DFT results

[DFT-PBEsol] Bi2OSe2 [Cmc21] (remark: without LO-TO splitting): highest zone-center phonon frequency = 424 cm-1
[DFT-PBEsol] Rb2RuO2Cl4 [I4/mmm], keeping the Cs2RuO2Cl4 lattice: mean electronic relative permittivity = 2.781, long-wavelength refractive index (mean over directions) = 1.668
[BEEF-vdW] Ba4O3 [P-43m]: Poisson's ratio (Hill average) = 0.359, longitudinal speed of sound in a polycrystal = 3.190 km/s, transverse speed of sound in a polycrystal = 1.494 km/s, elastic Debye temperature = 156.7 K
[DFT-r2SCAN] In3Al2Bi2 [C2/m], keeping the In3Ga2Bi2 lattice (remark: doubtful: it relaxed to a cell whose proportions differ from the given one's by over 8%; without LO-TO splitting): highest zone-center phonon frequency = 359 cm-1
[DFT-HSE06] Ga2Te5 [I4/m], +0.75% strain applied along the [100] axis: calculated band gap = 1.65 eV; vs observed: Ga2Te5 (I4/m): smallest direct gap = 1.36 eV (film, optical absorption corrected for scattering)
[rVV10] HfW3Se7Te [P3m1] (remark: without LO-TO splitting): highest zone-center phonon frequency = 274 cm-1
[evGW0@r²SCAN] NaBr3 [P-1]: calculated band gap = 4.68 eV
[PET-OMat-S (machine-learned potential)] YMoB4 [P6/mmm]: volume = 10.1 Å³/atom; vs observed: YMoB4 (Pbam): volume = 10.51 Å³/atom (diffraction)
[LDA+U] LaNiO2 [P4/mmm], -1.6% biaxial strain parallel to (001): density of states within about 0.2 eV of the Fermi level = 0.123 states/eV per atom, spin polarisation near the Fermi level = 37.40 %, largest spin moment on one atom = 0.845 μB
[DFT (LDA)] scheelite-type CaMoO4 [I41/a], -1% uniaxial strain along [001]: calculated smallest direct gap = 3.220 eV; vs observed: unstrained CaMoO4 (I41/a): band gap = 4.76 eV (single crystal, optical absorption edge)
[PET-OMat-S (machine-learned potential)] Mg2CdZnO4 [I-42m] (remark: without LO-TO splitting): highest zone-center phonon frequency = 501 cm-1
[DFT (LDA)] KNa2Sb [Fm-3m]: volume = 26.5 Å³/atom
[rVV10] Co8SnGe [C2/m]: density of states within about 0.2 eV of the Fermi level = 1.012 states/eV per atom, spin polarisation near the Fermi level = -37.78 %, largest spin moment on one atom = 1.370 μB
[PET-OMat-S (machine-learned potential)] Na2Mg2AsBi [P4mm]: shear modulus (Hill average) = 15.34 GPa, Young's modulus (Hill average) = 38.69 GPa, elastic constant C11 = 59.13 GPa, elastic constant C12 = 6.56 GPa, elastic constant C13 = 15.27 GPa, elastic constant C33 = 50.44 GPa
[MACE-MPA-0 (machine-learned potential)] Ba6MgZnS8 [R32] (remark: without LO-TO splitting): highest zone-center phonon frequency = 391 cm-1
[DFT-PBEsol] Ni3In [P63/mmc], +4.5% equibiaxial strain in (11-20), other strain components zero (remark: without LO-TO splitting): highest zone-center phonon frequency = 232 cm-1
[MS1] HfMoGaC [P-3m1]: density of states within about 0.2 eV of the Fermi level = 0.309 states/eV per atom
[DFT-r2SCAN] B2Al3N3P2 [R3m]: lowest optical phonon at the zone centre (negative if imaginary) = 102.5 cm⁻¹
[DFT (LDA)] rocksalt GaTe [Fm-3m]: density of states within about 0.4 eV of the Fermi level = 0.357 states/eV per atom
[optB86b-vdW] Sr2SSe [P4/mmm], -1.5% biaxial strain parallel to (110): energy relative to the unstrained cell = 5.652 meV/atom, mean in-plane stress, positive in tension = -2.100 GPa
[DD-r²SCANH] LaAuO2 [R-3m]: calculated band gap = 4.48 eV
[SevenNet-l3i5 (machine-learned potential)] Ca2OTe [I-42d] (remark: doubtful: the cell is unstable against strain in DFT): elastic constant C11 = 101.7 GPa, elastic constant C12 = 33.78 GPa, elastic constant C13 = 31.67 GPa, elastic constant C33 = 46.77 GPa, elastic constant C44 = 19.48 GPa
[DFT-r2SCAN] Mg2ZnCdIn2 [P-4m2]: density of states within about 0.4 eV of the Fermi level = 0.329 states/eV per atom, highest zone-centre vibration of the computed cell = 216.4 cm⁻¹
[DFT-PBEsol] GaSn2 [C2/m]: lowest optical phonon at the zone centre (negative if imaginary) = 26.95 cm⁻¹